First-principles data

MnAgTlBr$_4$ [P2$_1$/m]
functional: r²SCAN+U+rVV10
hole mass (along b): 0.77 m_e
hole mass (at 3° from c): 5.1 m_e
hole mass (at 3° from the normal to the bc plane): 37 m_e

Cu$_2$NiMg$_4$ [R$\bar{3}$m]
functional: r²SCAN
reflectance (450 nm): 66 %
reflectance (550 nm): 66 %
reflectance (633 nm): 67 %
reflectance (650 nm): 68 %

bayerite AlO$_3$H$_3$ [P2$_1$/c]
functional: r²SCAN+rVV10
electron mass (at 17° from [101]): 0.44 m_e
electron mass (across that direction): 0.46 m_e

CuNdGe$_2$ [Cmcm]
functional: r²SCAN
volume: 19.3 Å³/atom

Cu$_2$La$_2$Ba$_4$O$_9$ [P$\bar{4}$n2]
functional: r²SCAN+U
volume: 16.7 Å³/atom

thortveitite-type Sc$_2$Ge$_2$O$_7$ [C2/m]
functional: r²SCAN
electron density of states mass: 2.8 m_e
effective density of conduction states at 300 K: 1.2e+20 per cm³
distance to the next conduction band: 0.26 eV
hole mass: 6.6 m_e
hole density of states mass: 12 m_e
effective density of valence states at 300 K: 1e+21 per cm³

AgZn3Al4 [C2/m]
functional: r²SCAN
formation energy: 0.04 eV/atom

NbHfCrO$_6$ [P4$_2$nm]
functional: r²SCAN+U
electron density of states mass: 1.4 m_e
effective density of conduction states at 300 K: 4.4e+19 per cm³
distance to the next conduction band of its spin: 0.27 eV
hole mass: 6.8 m_e
hole density of states mass: 9.9 m_e
effective density of valence states at 300 K: 7.8e+20 per cm³

C17H16ClCuN3O2 [P21]
functional: r²SCAN+rVV10
magnetisation: 0.029 T

Zn$_3$AuY$_4$ [P4/mmm]
functional: r²SCAN
formation energy: -0.52 eV/atom

TiCl$_3$ [C2/m]
functional: r²SCAN+U+rVV10
volume: 24.2 Å³/atom
lab value: volume 23.39 Å³/atom (diffraction)

CeLa$_3$K$_4$Te$_8$ [R$\bar{3}$m]
functional: r²SCAN+rVV10
mean Bader basin volume (K): 22.6 Å³
mean Bader basin volume (La): 23.8 Å³
mean Bader basin volume (Ce): 23.2 Å³
mean Bader basin volume (Te): 53.3 Å³